First-principles data

crystal & space group & system & experiment & theory & volume [Å^3/atom] \\
\hline
Al3Se2S & Cm & - & - & PET-OMat-S+D3(BJ) (machine-learned potential) & 24 \\
La5N4Sb & C2/m, monoclinic & - & - & PET-MAD-S 1.6 (machine-learned potential) & 22 \\
Zr2TiNiSi4 & Pm, monoclinic & -3% biaxial strain parallel to (100) & - & MACE-MPA-0 (machine-learned potential) & 15 \\
HfTe5 & Cmcm & -1% biaxial strain in the (010) plane & unstrained HfTe5 (Cmcm): volume = 32.95 Å³/atom (diffraction) & PBE+D3(BJ) & 31 \\